Simulation summary

compound  space group  case  measured  theory  remark  result
tetragonal perovskite lead titanate  -  -  electronic permittivity 6.25, refractive index 2.75 (tetragonal, at 589 nm)  LDA  -  mean electronic relative permittivity 6.565; long-wavelength refractive index (mean over directions) 2.562; birefringence (extraordinary less ordinary index) -0.087
YRh3Ga2  P6/mmm  -  -  PBEsol  -  elastic constant C44 85.67 GPa; Drude plasma energy (mean over directions) 4.861 eV; Drude plasma energy (in the basal plane) 2.980 eV; Drude plasma energy (along c) 7.290 eV; resistivity times mean free path, ρλ (mean over directions) 13.01 10⁻¹⁶ Ω m²; resistivity times mean free path, ρλ (in the basal plane) 25.26 10⁻¹⁶ Ω m²
D1a WNi4  -  uniaxially strained by +2% along [100]  -  r2SCAN  -  density of states within about 0.2 eV of the Fermi level 0.854 states/eV per atom; energy relative to the unstrained cell 2.629 meV/atom; uniaxial stress, positive in tension 3.899 GPa
InSbF6  C2/m  +0.75% shear strain between [100] and [010]  -  DD-RSH-CAM+SOC  doubtful: the cell may not be fully relaxed  computed smallest direct gap 7.093 eV
MnCo2Sn  Fm-3m  -1.5% biaxial strain in the (001) plane  -  HSE06  doubtful  lowest optical phonon at the zone centre (negative if imaginary) 149.2 cm⁻¹
Rb2SnZn2Te4  C2/m  -  -  r²SCAN+SOC  -  computed smallest direct gap 0.998 eV
baddeleyite-type TiO2  P21/c  +3% shear strain between [100] and [010]  unstrained TiO2 (phase not stated): band gap 3.2 eV  DD-r²SCANH  -  computed band gap 3.97 eV
CuAu-type copper indium diselenide  -  biaxial ε_∥ = -3%, (001) plane  unstrained CuInSe2 (I-42d): volume 24.29 Å³/atom (diffraction)  PET-OMAD-S+D3(BJ) (machine-learned potential)  -  volume 22.9 Å³ per atom
ordered Sn0.25Si0.75O2  Pmmm  -  -  HSE06  -  computed smallest direct gap 5.148 eV
KTlI2  R3m  uniaxially strained by +1.5% along [11-20]  -  r2SCAN  -  lattice constant c 25.96 Å; density 4.602 g/cm³; mean distance to the nearest neighbour 3.540 Å; shortest distance from Tl to its first shell of neighbours 3.528 Å; longest distance from Tl to its first shell of neighbours 3.548 Å; mean transverse strain -0.521 %
MoRh  P4/mmm  -  -  HSE06  -  density of states within about 0.2 eV of the Fermi level 0.363 states/eV per atom; mean Fermi velocity 9.838 10⁵ m/s
SnSiSSe3  P3m1  -  -  rVV10  -  hole mass (harmonic mean over directions) 0.714 m_e; shear modulus (Hill average) 20.17 GPa; Young's modulus (Hill average) 51.19 GPa; elastic constant C11 114.1 GPa; elastic constant C12 34.72 GPa
GaAlAsBi  Pmc21  -  -  r2SCAN  -  lowest optical phonon at the zone centre (negative if imaginary) 38.08 cm⁻¹; mean lattice thermal conductivity at 300 K 13.12 W/(m K); mean lattice thermal conductivity at 300 K with a single isotope of each element 13.21 W/(m K)
RhCu3Al4  P4/mmm  -  -  r²SCAN+rVV10  -  volume 12.9 Å³ per atom
Ga2NAs  P3m1  biaxial ε_∥ = +0.5%, (11-20) plane  -  LDA  -  volume 16.5 Å³ per atom
Mg2Cd2HgTe5  Imm2  biaxial ε_∥ = +0.8%, (100) plane  -  MACE-MPA-0 (machine-learned potential)  -  volume 36.4 Å³ per atom
NiAs-type SnCu  P63/mmc  +2.4% biaxial strain in the (10-10) plane, other dimensions held  -  TM  -  density of states within about 0.2 eV of the Fermi level 0.340 states/eV per atom; mean Fermi velocity 11.25 10⁵ m/s; energy relative to the unstrained cell 8.589 meV/atom; mean in-plane stress, positive in tension 4.633 GPa
ordered TaW0.5Mo0.5  P4mm  -  -  HSE06  -  volume 16.7 Å³ per atom
Sr3V2O8  R-3m  -  band gap 3.45 eV (powder, 295 K, UV-visible diffuse reflectance)  HSE06  -  computed band gap 5.37 eV
LaPtCu4  F-43m  -  -  PBEsol  -  Drude plasma energy (mean over directions) 4.189 eV; resistivity times mean free path, ρλ (mean over directions) 12.37 10⁻¹⁶ Ω m²; Poisson's ratio (Hill average) 0.346; longitudinal speed of sound in a polycrystal 4.239 km/s; transverse speed of sound in a polycrystal 2.054 km/s; elastic Debye temperature 279.3 K
Ge2MnSe4  R-3m  at 2 GPa  -  HSE06  -  net magnetic moment 0.55 μB per atom
niobium disulfide  R-3m  at 1.5 GPa  -  r²SCAN+D3(BJ)  -  change in volume -3.139 %
ordered Ta1.5Nb0.5Au3  Amm2  -  -  HSE06  -  density of states within about 0.4 eV of the Fermi level 0.519 states/eV per atom; energy of mixing from Nb2Au3 and Ta2Au3 in the I4/mmm structure -2.840 meV/atom
Al5P2AsBi2  I-4m2  -  -  LDA  -  computed smallest direct gap 0.430 eV